Bi at the Se position (site 1 of 6) in Cd4Se3Te (space group P3m1) (1 in 18) was studied in AM05 (remark: doubtful), where its net spin moment of the cell equals 0.393 μB and its largest spin moment on one atom equals 0.145 μB.
Experimentally, Co (P63/mmc) has an ordered moment of 1.71 μB (powder, for Co). hcp Co (space group P6_3/mmc) was studied in DFT-LDA, where its density of states within about 0.4 eV of the Fermi level equals 1.187 states/eV per atom, its spin polarisation near the Fermi level equals -29.83 % and its largest spin moment on one atom equals 1.548 μB.
Within r2SCAN meta-GGA, N at the O position in TiVO3 (space group R-3) (1 in 24) is found to have a lattice constant a of 5.047 Å, a lattice constant c of 13.95 Å, a mean distance from the doped site to its 4 nearest neighbours of 1.981 Å and a change in volume per atom of -0.195 %.
A (100)-oriented surface of Hf5NbIn2 (space group I4/mmm) (6.5 Å film) was studied in PET-OMAD-S (machine-learned potential), where its surface energy equals 1.53 J/m2.
Within HISS, a (010)-oriented surface of Al2AsSb (space group Pmc2_1) (21.7 Å film) is found to have a calculated smallest direct gap of 1.574 eV.
Within rMS-RPBEl, Be at the Si position in A15 V3Si (space group Pm-3n) (1 in 8) is found to have a density of states within about 0.4 eV of the Fermi level of 1.249 states/eV per atom.
A (11-20)-oriented surface of RuCo2Ni2Al5 (space group Cm) (6.1 Å film) was studied in HISS, where its work function equals 4.86 eV.
A neutral Ca-on-Ba antisite (site 1 of 2) in Ba3CaF8 (space group I4/mmm) (24-atom cell) was studied in HSE06 hybrid DFT, where its calculated widest gap near the Fermi level equals 8.101 eV and its calculated gap between filled and empty levels equals 8.101 eV.
Se substituting for As (next to 2 Al and 2 B) in AlBAs2 (space group P-4m2) (1 in 16) was studied in HSE06 hybrid DFT (remark: doubtful: it includes the strain energy of another functional's geometry), where its substitution energy equals 0.94 eV.
Within DFT (PBEsol), Ta2Mo3 (space group P4/mmm) is found to have a density of states within about 0.2 eV of the Fermi level of 0.542 states/eV per atom, a shear modulus (Hill average) of 103.1 GPa, a Young's modulus (Hill average) of 272.4 GPa, an elastic constant C11 of 443.0 GPa, an elastic constant C12 of 153.2 GPa and an elastic constant C13 of 164.7 GPa.
Within r²SCAN+rVV10, SrAgCrTe3 (space group P2_1/m) is found to have a largest spin moment on one atom of 3.353 μB.
A nanosheet of Mo2ReSe6 (space group Cm) (2 layers) was studied in MS-B86bl, where its work function equals 3.88 eV.
As measured, Er (P63/mmc) has an ordered moment of 9 μB (hcp, for Er, neutron diffraction). Within r2SCAN meta-GGA, Er (space group P63/mmc) is found to have a density of states within about 0.2 eV of the Fermi level of 5.443 states/eV per atom, a mean Fermi velocity of 0.585 10⁵ m/s, a spin polarisation near the Fermi level of -82.01 % and a largest spin moment on one atom of 3.212 μB.
A (11-20)-oriented surface of ScInS2 (space group P6_3/mmc) (3.7 Å film) was studied in AM05, where its calculated smallest direct gap equals 2.149 eV.
Within r2SCAN meta-GGA, the (100) surface of La2NiAl4Ge2 (space group I4/mmm) (6.3 Å film) is found to have a surface energy of 1.09 J/m2.
Ba4AgIn (space group P4/mmm) was studied in r2SCAN meta-GGA, where its volume equals 46.4 Å³/atom.
NbCuSe2 (space group P6_3mc) was studied in r2SCAN meta-GGA, where its lattice constant a equals 3.553 Å and its lattice constant c equals 13.79 Å.
Within r²SCAN+SOC, a neutral La antisite on the Cu site in La4CuZn (space group P4/mmm) (24-atom cell) is found to have a density of states within about 0.4 eV of the Fermi level of 1.122 states/eV per atom.
Rb4CdP2 (space group R-3m) was studied in PET-OMat-S (machine-learned potential), where its volume equals 41.6 Å³/atom.
CrB-type ScSi was studied in SG4, where its density of states within about 0.4 eV of the Fermi level equals 0.531 states/eV per atom.
Within r²SCAN+rVV10, a neutral missing Ag atom in AgIn2 (space group Fm-3m) (24-atom cell) (remark: doubtful) is found to have a density of states within about 0.4 eV of the Fermi level of 0.343 states/eV per atom.
Within r2SCAN meta-GGA, a neutral missing Ga atom in InGa2Al2N5 (space group Imm2) (30-atom cell, from the pure elements) is found to have a defect formation energy of 7.34 eV.
Within PBEsol+SOC, Co4AlB (space group I422) is found to have a calculated band gap of 0.00 eV.
Y4SeS7 (space group P1) was studied in r2SCAN meta-GGA, where its mean electron mass equals 0.44 m_e.
The (010) surface of GeSiO4 (space group Pc) (21.2 Å film) was studied in HSE06@PBE, where its electron affinity equals 4.45 eV.
LaY2ScO6 (space group Cm) was studied in SevenNet-0 (machine-learned potential), where its energy of formation equals -3.47 eV/atom.
When undoped SnB2O3F2 (P31m) is measured, the band gap is 5.1 eV (powder, UV-vis reflectance). Within HSE06 hybrid DFT, Ge at the Sn position in SnB2O3F2 (space group P31m) (1 in 8) is found to have a calculated widest gap near the Fermi level of 5.816 eV and a calculated gap between filled and empty levels of 5.816 eV.
Within PET-MAD-S 1.6 (machine-learned potential), Sn4Hg2Se2STe3 (space group Pm) is found to have an energy of formation of -0.28 eV/atom.
ZrNb3CN3 (space group P3m1) was studied in MS-B86bl, where its density of states within about 0.4 eV of the Fermi level equals 0.371 states/eV per atom.
A neutral missing Sn atom in Cs2SnBr4I2 (space group I4/mmm) (36-atom cell, from the pure elements) was studied in DFT (PBEsol), where its defect formation energy equals 3.23 eV.
Within BLYP, a (110)-oriented surface of Hf2RuRh (space group P4/mmm) (4.5 Å film) is found to have a surface energy of 1.39 J/m2.
Mo at the Nb position in CuAu-type NbIr (1 in 16) was studied in r²SCAN+SOC, where its density of states within about 0.4 eV of the Fermi level equals 0.762 states/eV per atom.